compound & symmetry & system & method & remark & computed minimum direct energy gap [eV] & expt. \\
\hline
molybdenum trioxide-II & - & - & GW (G0W0 from PBE) & - & 4.093 & MoO3 (orthorhombic alpha-MoO3, Pnma): smallest direct gap = 3.2 eV (nanostructure, diffuse reflectance spectroscopy) \\
Pb4SnS2Te3 & C2/m & -0.5% biaxial strain in the (001) plane & DFT (LDA) & doubtful: the gap is so narrow that the bands may be crossed or inverted & 0.025 & - \\
α-quartz silica & - & -2.4% strain applied along the [0001] axis & HSE06@PBE & - & 7.881 & unstrained SiO2 (P42/mnm): optical gap = 8.75 eV (single crystal, 290 K, optical absorption threshold) \\
Pb2HfTiO6 & Fm-3m & +2.25% biaxial strain in the (001) plane, other dimensions held & PBE+U & - & 2.345 & - \\
AlGaN$_2$ & Pmn2$_1$ & - & DFT (LDA) & - & 2.866 & - \\
Cd$_3$Se$_2$Te$_2$Zn & Cmm2 & +0.75% strain applied along the [010] axis & B3LYP & - & 1.883 & - \\
ZnGeN2 & P3m1 & - & B3LYP & - & 0.743 & ZnGeN2 (Pna21): band gap = 3.4 eV (vapor-liquid-solid grown, photoluminescence) \\
CaO$_6$SrTiZr & F$\bar{4}$3m & - & DFT-HSE06 & - & 3.995 & - \\
Ge$_3$Hf$_3$N$_8$ & P$\bar{6}$ & +2% equibiaxial strain in (0001) & DFT-HSE06 & - & 2.826 & - \\
Al$_6$AsP$_5$ & Cm & same cell size and shape as Ga$_6$P$_5$As & HSEsol & - & 2.486 & - \\
CdS$_2$Zn & P3m1 & -4.5% equibiaxial strain in (0001) & HSEsol & - & 1.980 & - \\
S$_2$ScTl & P6$_3$/mmc & -1% equibiaxial strain in (0001) & DFT-r2SCAN & - & 1.963 & - \\